DFT results

TlSnSbO6 in P4_2nm, no. 102 | r2SCAN meta-GGA | shear modulus: 75.4 GPa | Young's modulus: 199 GPa | Poisson ratio: 0.32 | density: 7.88 g/cm³ | hydrostatic bulk modulus: 181 GPa | universal anisotropy index: 1.9
rocksalt chromium nitride in Fm-3m, no. 225 | r²SCAN shifted to the HSE06 gap | refractive index at long wavelengths: 3.62 | electronic permittivity: 13.1 | refractive index at 589 nm: 4.79 | onset of direct absorption at 1 per μm: 1.91 eV | theoretical onset above band gap: 0.44 eV | onset of direct absorption at 10 per μm: 2.11 eV [experimental value: CrN (Fm-3m): refractive index = 2.466 (film, at 564 nm), electronic permittivity = 15 (film, 300 K, far-infrared ellipsometry)]
BaLa2Ag2Sn2 in R-3m, no. 166 | r2SCAN meta-GGA | mean Bader charge (Ba): 1.31 e | mean Bader charge (La): 1.11 e | mean Bader charge (Ag): -0.77 e | mean Bader charge (Sn): -1.00 e
ScMgCu2 in Fm-3m | r2SCAN meta-GGA | unscreened plasma energy of free electrons: 5.81 eV | lowest plasmon: 12.88 eV | plasmonic quality −ε1/ε2 at 633 nm: 1.2 | sunlight absorbed by an opaque piece: 31 % | daylight through a 10 nm film: 53 % | mean interband ε2 from 800 to 2500 nm: 29
Cs4AmO5 in I4, no. 79 | r2SCAN meta-GGA | energy above hull: 30 meV/atom | cohesive energy: 3.78 eV/atom | density: 5.96 g/cm³ | formation energy with spin-orbit coupling: -1.941 eV/atom
Ag2AuIn in I-4m2, no. 119 | r2SCAN meta-GGA | energy of formation: -0.12 eV per atom
HgGeSe in P3m1 | r²SCAN+rVV10 | elastic constant (C11): 54.2 GPa | elastic constant (C12): 16.2 GPa | elastic constant (C13): 16.9 GPa | elastic constant (C33): 20.9 GPa | elastic constant (C44): 2.2 GPa | elastic constant (C14): -3.4 GPa
BiGaSnO5 in C2/c, no. 15 | r2SCAN meta-GGA | energy above hull: 61 meV/atom | cohesive energy: 4.54 eV/atom | density: 7.44 g/cm³ | formation energy with spin-orbit coupling: -1.647 eV/atom